Computed values

formula & symmetry & case & measured & theory & remark & result \\
\hline
V6SiAs & Pm-3 & - & - & DFT (PBE) & - & cell volume per atom 13.1 Å³ per atom \\
Al3Ti2 & R-3m & - & - & SevenNet-l3i5 (machine-learned potential) & - & Voigt–Reuss–Hill shear modulus 12.16 GPa; Hill Young's modulus E$_{H}$ 34.67 GPa; elastic constant C$_{11}$ 83.44 GPa; elastic constant C$_{12}$ 73.38 GPa; elastic constant C$_{13}$ 62.92 GPa; elastic constant C$_{33}$ 152.4 GPa \\
LiYPCl & R3m, no. 160 & - & - & AM05 & - & direction-averaged hole mass m$_{h}$ (harmonic mean) 1.543 m_0 \\
GdNi$_{5}$ & P6/mmm, no. 191 & under uniaxial strain of +3% in the [11$\bar{2}$0] direction, other dimensions fixed & unstrained GdNi5 (P6/mmm): saturation moment per atom = 1.087 μB (polycrystal, 2 K, SQUID magnetometry up to 7 T) & DFT (PBEsol) & - & magnetic moment per atom 1.38 μB per atom \\
zincblende aluminum monophosphide & F$\bar{4}$3m, no. 216 & (111)-plane biaxial strain: +2% & - & PET-OMat-S (machine-learned potential) & - & strain energy E$_{s}$ 9.361 meV per atom; average in-plane stress (σ$_{xx}$ + σ$_{yy}$)/2 (tensile > 0) 3.481 GPa \\
Ti$_{2}$P$_{4}$Se & P$\bar{6}$m2, no. 187 & - & - & DFT-LDA & - & mean density of states in a window of roughly ±0.2 eV centred on E$_{F}$ 0.615 states/eV per atom \\
lithium gallium disulfide & P2$_{1}$, no. 4 & uniaxial [100] strain of +1.2% & LiGaS2 (Pna21): optical gap = 4.02 eV (at 80 K, from a Tauc plot of absorption, on a single crystal) & HSE06@PBE & - & computed minimum direct band gap 3.473 eV \\
h-boron nitride & - & -1.5% biaxial strain parallel to (0001), zero out-of-plane strain & unstrained BN (hexagonal, P63/mmc): band gap = 6.4 eV (approximate) & HSE06@PBE & - & computed bandgap 4.95 eV \\
InGaAl2Se6 & No. 146 & +1% uniaxial strain along [11-20] & - & DFT (PBEsol) & - & cell volume per atom 21.8 Å³ per atom \\
SiSe2 & P3121 & +1% biaxial strain in the (0001) plane & unstrained SiSe2 (bulk chain structure of edge-sharing tetrahedra, Ibam): highest zone-centre phonon = 515 cm⁻¹ (Raman) & PET-OMat-S+D3(BJ) (machine-learned potential) & without LO-TO splitting & highest optical phonon frequency at Γ 429 cm⁻¹ \\
Pb$_{2}$HfTiO$_{6}$ & Pmm2, no. 25 & (001)-plane biaxial strain: +0.8% & - & MS2 & - & electron effective mass 0.31 m_0 \\
α-cristobalite silicon(IV) oxide & P4$_{1}$2$_{1}$2, no. 92 & - & SiO2 (P42/mnm): optical gap = 8.75 eV (single crystal, 290 K, optical absorption threshold) & PBE+D3(BJ) & - & computed minimum direct band gap 5.691 eV \\
Co$_{3}$In$_{2}$O$_{2}$ & R$\bar{3}$m, no. 166 & - & - & r2SCAN meta-GGA & - & magnetic moment per atom 0.12 μB per atom \\
BaAl$_{2}$PbO$_{6}$ & R32, no. 155 & - & - & DFT (PBE) & - & cell volume per atom 11.7 Å³ per atom \\
IrHf2TaO8 & Cmm2 & - & - & r2SCAN meta-GGA & - & electron effective mass 0.65 m_0 \\
lithium monosilicide & Immm, no. 71 & - & LiSi (I41/a): volume = 15.70 Å³/atom (293 K, diffraction) & DFT (PBE) & - & cell volume per atom 19.7 Å³ per atom \\